First-principles data

Rh5CoAl4 (space group P4/mmm), (110) surface, 6.3 Å film by HSE06 (remark: doubtful: it includes the strain energy of another functional's geometry) -> surface energy γ 2.06 J m⁻²
CaGe2O5 (space group P-1), Mn substituting for Ge (site 3 of 3), 1 in 8 by r²SCAN -> calculated widest gap in the density of states around EF 1.119 eV, calculated gap between the highest occupied and lowest unoccupied levels 1.119 eV
neptunium iodide NpI3 (space group Cmcm, orthorhombic), atomically thin sheet, 3L by r²SCAN+D3(BJ) -> net spin moment 1.00 μ_B/atom
hafnium carbide Hf3C2 (space group R-3m, rhombohedral), (11-20) slab, 4.9 Å slab by PBEsol -> density of states within about 0.2 eV of the Fermi energy 0.644 states/eV per atom
Ba5Pd2Sn (space group Fmmm), K substituting for Ba (site 3 of 3), 1 in 20 by r²SCAN (remark: doubtful) -> substitutional energy 0.37 eV
AsSeCl, atomically thin sheet by HSEsol -> calculated widest gap in the density of states around EF 2.168 eV, calculated gap between the highest occupied and lowest unoccupied levels 2.168 eV
scandium aluminum silicide ScAl2Si (space group I-4m2, tetragonal), (1 0 0) slab, 7.7 Å slab by r²SCAN+D3(BJ) -> density of states within about 0.2 eV of the Fermi energy 0.497 states/eV per atom
intermetallic MgLaPd2Al (space group P4/nmm, tetragonal) by SevenNet-0 (machine-learned potential) -> Hill-averaged shear modulus GH 11.46 GPa, Young's modulus E in the Hill approximation 32.71 GPa, elastic modulus C11 86.52 GPa, elastic modulus C12 59.44 GPa, elastic modulus C13 74.84 GPa, elastic modulus C33 92.82 GPa
tantalum gold carbide Ta4AuC3 (space group P63/mmc, hexagonal), In atom occupying an Au lattice site (In_Au), 25% In substitution by LDA -> density of states within about 0.4 eV of the Fermi energy 0.359 states/eV per atom
barium copper silicide BaCu2Si (space group C2/m, monoclinic) by HISS -> density of states within about 0.4 eV of the Fermi energy 0.287 states/eV per atom
Cd3Zn2S3Se2 (space group Imm2, orthorhombic), (1 0 0) slab, 6.0 Å slab by HSE06 -> mean distance to the closest neighbouring atom 2.430 Å, film thickness (nucleus to nucleus) 4.640 Å, minimum interatomic distance 2.313 Å
SiO2 (space group P6322, hexagonal) by HSE06 -> calculated widest gap in the density of states around EF 7.333 eV, calculated gap between the highest occupied and lowest unoccupied levels 7.333 eV [experimental value: SiO2 (phase not stated): band gap 9.0 eV (indirect)]
Pd3Ag13 (space group Amm2) by r²SCAN+D3(BJ) -> density of states within about 0.4 eV of the Fermi energy 0.240 states/eV per atom
fergusonite LuNbO4 (space group C2/c), (110) surface, 14.0 Å film by r²SCAN -> E_vac − E_CBM 1.89 eV
intermetallic LaPdRh3Hg (space group R3m, rhombohedral) by revTPSS -> formation energy -0.32 eV atom⁻¹
yttrium bismuth telluride Y3BiTe2 (space group C2/m, monoclinic) by r²SCAN+SOC -> density of states within about 0.4 eV of the Fermi energy 0.482 states/eV per atom
Sr3Al2Ge4 (space group C2/m) by LDA (remark: doubtful: it includes the strain energy of another functional's geometry) -> formation energy -0.57 eV atom⁻¹
Ta4AlC3 MAX phase, Pb atom occupying an Al lattice site (Pb_Al), 25% Pb substitution by LDA -> density of states within about 0.4 eV of the Fermi energy 0.316 states/eV per atom
Ag2V2TiS6 (space group C2/m) by r²SCAN -> lattice constant a 5.787 Å, unit cell dimension b 10.12 Å, cell parameter along the c axis 7.731 Å, theoretical density 4.301 g/cc, mean distance to the closest neighbouring atom 2.333 Å, conventional unit cell angle β 108.0 deg
intermetallic LaScGa2 (space group Fm-3m, cubic), (1 1 0) slab, 5.0 Å slab by HISS -> WF 2.94 eV
intermetallic Sc4Pd2AuIn (space group R-3m, rhombohedral), (11-20) slab, 4.7 Å slab by HSE06 -> WF 3.60 eV
Sc6AlN7 (space group R-3m), C substituting for N (site 1 of 4), 14.3% C by AM05 -> calculated gap between the highest occupied and lowest unoccupied levels 0.000 eV
CoPt3Cu2 (space group Pmm2), (110) surface, 8.7 Å film by PBEsol -> surface energy γ 1.81 J m⁻²
MnCo2Sn (space group Fm-3m), Ni substituting for Co, 1 in 16 by optPBE-vdW -> density of states within about 0.4 eV of the Fermi energy 0.428 states/eV per atom, total magnetic moment per cell 41.02 μB, maximum spin magnetic moment on a single atom 3.195 μB
In2AsSb (space group Pmc21, orthorhombic) by B1WC (remark: doubtful) -> calculated widest gap in the density of states around EF 0.514 eV, calculated gap between the highest occupied and lowest unoccupied levels 0.514 eV [experimental value: InAs0.50Sb0.50 (alloy, zinc blende, F-43m): band gap 0.11 eV (film, 5 K, magneto-infrared transmission)]
intermetallic Ru3Pd3Al2Ga4 (space group C2/m, monoclinic) by PBEsol -> density of states within about 0.4 eV of the Fermi energy 0.258 states/eV per atom, excess enthalpy over a mechanical mixture of P4/mmm RuPdGa2 and P4/mmm RuPdAl2 1.280 meV/atom
intermetallic Ag9In2Bi (space group P4/mmm, tetragonal), neutral missing In atom (v_In), 24-atom supercell, elemental reference states by r²SCAN -> formation energy 1.01 eV
In3Ga3P4As2 (space group Pmm2, orthorhombic), neutral P-on-In antisite defect (P_In) (next to 2 As and 2 P), cell size N_atoms = 24 by PBEsol (remark: doubtful: the cell isn't fully relaxed) -> calculated widest gap in the density of states around EF 0.254 eV, calculated gap between the highest occupied and lowest unoccupied levels 0.254 eV
chalcopyrite CdSnSb2, (1 1 0) slab, 18.4 Å slab by HSE06 -> E_vac − E_VBM 4.86 eV
Ag2In2TeSe3 (space group C2) by r²SCAN -> formation energy -0.49 eV atom⁻¹
Y3NiGa3Sn2 (space group P-62m), (10-10) surface, 6.2 Å film by r²SCAN -> mean distance to the closest neighbouring atom 2.724 Å, film thickness (nucleus to nucleus) 4.585 Å, minimum interatomic distance 2.619 Å
Ca2WSeO8 (space group P2/c, monoclinic) by PBEsol -> direction-averaged hole mass mh (harmonic mean) 2.274 mₑ